- wurtzite AlP: vdW-DF-C09 bulk modulus K 83 GPa; vs observed: AlP (F-43m): bulk modulus 95 GPa
- TiMoC (P3m1), -0.5% uniaxial strain along [0001]: MACE-MPA-0 (machine-learned potential) atomic volume 12.3 Å³/atom
- Mg2Zr3O8 (P63mc): r²SCAN+rVV10 electron effective mass 1.94 m_0
- Li6CSe (P-6m2), at 3 GPa: PET-OMAD-S (machine-learned potential) atomic volume 12.1 Å³/atom
- Ni3Ta (#59): PET-OMat-S (machine-learned potential) atomic volume 12.3 Å³/atom; vs observed: volume 12.22 Å³/atom (diffraction)
- WNbS2Te2 (#156): rev-vdW-DF2 DOS near E_F (about ±0.2 eV) 0.638 states/eV per atom
- Bi2Sb2Se3Te3 (Cm): PBE+D3(BJ) ΔH_f -0.23 eV/atom
- spinel Rh2CdO4: TPSS theoretical direct band gap 1.017 eV
- AlB2-type TaB2 (#191), [11-20]–[1-100] shear strain: +1.12%: PBE lowest zone-centre optic mode frequency (negative when imaginary) 393.1 1/cm
- SnSi3CGe3 (#8), -2.25% (001) biaxial strain: GFN1-xTB (tight binding) atomic volume 19.7 Å³/atom
- SnSiC2 (#156), -0.75% (0001) biaxial strain: PBEsol lowest zone-centre optic mode frequency (negative when imaginary) 164.0 1/cm
- Pb2ZrTiO6 (Pmm2), at 5 GPa: r²SCAN lattice parameter a 4.002 Å, b lattice parameter 7.924 Å, c lattice constant 4.185 Å, mass density 8.126 g/cm³, ⟨d_NN⟩ 2.035 Å, minimum distance from Zr to its nearest neighbors 1.965 Å
- ZrS2 (#29): PET-MAD-S 1.6 (machine-learned potential) energy relative to the Fm-3m phase -197.4 meV atom⁻¹
- Bi2LiNaO6 (#146): MACE-MPA-0 (machine-learned potential) bulk modulus K 87 GPa
- Mn2CoNiSb2 (R3m), +1.6% biaxial strain in the (11-20) plane: PBE largest local spin magnetic moment μ_spin 3.535 Bohr magnetons, strain energy E_s 4.782 meV atom⁻¹, average in-plane stress (σ_xx + σ_yy)/2 (tensile > 0) 2.840 GPa
- LaI2, two-dimensional structure, biaxial strain ε_∥ = +3.2%: MACE-MPA-0 (machine-learned potential) strain energy E_s 18.37 meV atom⁻¹, mean in-plane stress (σ_xx + σ_yy)/2 (negative in compression) 1.661 N/m